When intermetallic LiNi2Al3 (#164) is calculated with PBE, the D_calc is 4.55 g/cc, the energy relative to competing phases is 6 meV per atom, the cohesive energy is 4.10 eV/atom and the electronic density of states at the Fermi level N(E_F) is 0.29 per eV per atom. We ran DD-r2SCANH with spin-orbit coupling on Cs2NaP7 (cesium sodium phosphide) (#1) and found that its computed E_g is 3.80 eV. When Ca4MnS5 (calcium manganese sulfide) (#129) is calculated with r2SCAN, the heat of formation is -2.14 eV/atom. We ran HSE06 on ordered Sr0.75Ca0.25O (#65) and found that its computed E_g is 4.81 eV. When CoZrF6 (cobalt zirconium fluoride) (#2) is calculated with r2SCAN+U, the volume per atom is 14.9 Å³/atom. As measured, CoZrF6 (R-3) has a volume of 15.07 Å³/atom (diffraction). We ran HSE06+D3 on Bi2AlS4Br (C2/m) and found that its computed smallest direct band-gap energy E_g,dir is 2.46 eV, its D_calc is 6.08 g/cc and its energy relative to competing phases is 10 meV per atom. We ran r2SCAN+U on LiCoPO4 (#4) and found that its heat of formation is -2.26 eV/atom. When Fe2VO5 (iron vanadium oxide) (#36) is calculated with a test of r2SCAN+U's magnetic order (no splitting calculated), the HSE06-calculated average altermagnetic (AM) splitting of opposite-spin bands is 0.000 eV. We ran PBEsol against the same mixture on Au3AsSe3 (#161) (compare: mixture) and found that its PBEsol energy relative to the mixture of competing phases is 52 meV per atom. When Mn2ZnSb2 (manganese zinc antimonide) (#137) is calculated with HSE06, the computed E_g is 0.82 eV. We ran r2SCAN on TlSrPbTaO6 (R3) and found that its energy relative to competing phases is 48 meV per atom. When CoFe4AlO8 (R3m) is calculated with r2SCAN+U, the D_calc is 4.92 g/cc and the energy relative to competing phases is 22 meV per atom. We ran r2SCAN on TaVN (tantalum vanadium nitride) (#156) and found that its bulk modulus B is 267 GPa. We ran PBE on Li3NiAs2 (Pn-3m) and found that its heat of formation is -0.37 eV/atom. We ran r2SCANh on MgTiO2 (P63/mmc) and found that its magnetic moment is 0.00 Bohr magnetons per atom. We ran r2SCAN on RbGdCl4 (rubidium gadolinium chloride) (#2) and found that its magnetic moment is 1.17 Bohr magnetons per atom. When RbCr2AsSe2 (#187) (transition: Néel) is calculated with r2SCAN+rVV10 fit to orders, Monte Carlo, the Néel point from a spin-model fit to magnetic orders is 343 K. We ran PBE on Cs3CuSe2 (cesium copper selenide) (#167) and found that its D_calc is 3.85 g/cc, its energy relative to competing phases is -37 meV per atom and its cohesive energy is 2.75 eV/atom. When Sr2AsI (#166) is calculated with HSE06, the computed E_g is 2.10 eV. We ran r2SCAN+D4 on TaSbO4 (C2/c) and found that its volume per atom is 13.5 Å³/atom. In experiments on TaSbO4 (Pnna), the volume is 13.37 Å³/atom (diffraction). When LaCrSe3 (lanthanum chromium selenide) (#62) is calculated with r2SCAN+rVV10, the max. atomic moment is 2.89 Bohr magnetons, the μ_0M_s is 0.00 T and the ferromagnetic stabilization energy relative to the lowest competing magnetic order is -4 meV per magnetic atom. We ran r2SCAN on ZrCuAs (zirconium copper arsenide) (#194) and found that its volume per atom is 16.5 Å³/atom. When La2Zn17 (R-3m) is calculated with r2SCAN, the heat of formation is -0.30 eV/atom. As measured, it has a formation enthalpy of -473.2 kJ/mol, or -0.2581 eV/atom (powder, 298 K, solution calorimetry in liquid tin). When Sc2Mg3Ni4Al7 (Cm) is calculated with r2SCAN, the magnetic moment is 0.00 Bohr magnetons per atom.